TaAgRb<sub>2</sub>S<sub>4</sub> in P-1, P<sub>S</sub> defect, 1 in 16
functional: hybrid DFT (HSE06)
lattice parameter along the a axis: 5.990 Å
unit-cell parameter b: 7.587 Å
unit-cell parameter c: 12.45 Å
average of the 2 shortest interatomic distances from the doping site: 2.423 Å
volume change per atom: 0.548 %

hexagonal Gd<sub>2</sub>O<sub>3</sub>, Nb<sub>Gd</sub> defect, 1 in 12
functional: DFT-PBEsol
remark: doubtful
lattice parameter along the a axis: 3.687 Å
unit-cell parameter c: 5.774 Å
average of the 7 shortest interatomic distances from the doping site: 2.225 Å
volume change per atom: -1.831 %

Ca<sub>3</sub>BSbO<sub>3</sub> in P6<sub>3</sub>/mmc
functional: DFT (r2SCAN)
lattice parameter along the a axis: 5.132 Å
unit-cell parameter c: 12.78 Å

RuMg<sub>2</sub>H<sub>4</sub> in Cmcm
functional: DFT (r2SCAN)
lattice parameter along the a axis: 6.974 Å
unit-cell parameter b: 8.359 Å
unit-cell parameter c: 4.790 Å
experimental value: a = 6.971, b = 8.37, c = 4.8 Å (diffraction, on the paper's own axes)

WTiMo2S8 in Pmm2
functional: r2SCAN+D3(BJ)
lattice parameter along the a axis: 3.196 Å
unit-cell parameter b: 12.18 Å
unit-cell parameter c: 5.574 Å

Al<sub>2</sub>In<sub>5</sub>CdSb<sub>8</sub> in I-4, far pair
functional: DFT (r2SCAN)
lattice parameter along the a axis: 9.077 Å
unit-cell parameter c: 26.00 Å
d<sub>min</sub>(Cd–Cd): 7.927 Å

TiCr2 in Fd-3m, Mn substituting for Ti, 1 in 8
functional: DFT (r2SCAN)
lattice parameter along the a axis: 6.806 Å
average of the 16 shortest interatomic distances from the doping site: 2.849 Å
volume change per atom: -0.774 %

Al<sub>4</sub>Ga<sub>2</sub>As<sub>5</sub>Sb in R3, Ge<sub>Al</sub> defect (next to 4 As), 1 in 16
functional: DFT (r2SCAN)
lattice parameter along the a axis: 7.048 Å
unit-cell parameter c: 20.07 Å
average of the 4 shortest interatomic distances from the doping site: 2.568 Å
volume change per atom: 0.594 %

ZrCuNaS<sub>3</sub> in Cmcm
functional: hybrid DFT (HSE06)
lattice parameter along the a axis: 3.706 Å
unit-cell parameter b: 13.06 Å
unit-cell parameter c: 9.774 Å
experimental value: a = 3.688, b = 12.838, c = 9.726 Å (single crystal, single-crystal X-ray diffraction, on the paper's own axes)

Pd<sub>3</sub>Mg<sub>2</sub>Si in R-3m, Ge<sub>Si</sub> defect, 1 in 4
functional: DFT (r2SCAN)
lattice parameter along the a axis: 5.433 Å
unit-cell parameter c: 11.34 Å
average of the 6 shortest interatomic distances from the doping site: 2.509 Å
volume change per atom: 0.889 %

In<sub>6</sub>TiSc<sub>5</sub> in Immm
functional: DFT (r2SCAN)
lattice parameter along the a axis: 4.461 Å
unit-cell parameter b: 8.766 Å
unit-cell parameter c: 13.36 Å
D<sub>calc</sub>: 6.112 g/cm^3
average nearest-neighbor distance: 3.097 Å
minimum atomic pair distance r<sub>min</sub>: 3.065 Å

GaFeMnCr in F-43m, Cu<sub>Mn</sub> defect, 1 in 8
functional: DFT-PBEsol
lattice parameter along the a axis: 5.626 Å
average of the 8 shortest interatomic distances from the doping site: 2.469 Å
volume change per atom: 0.451 %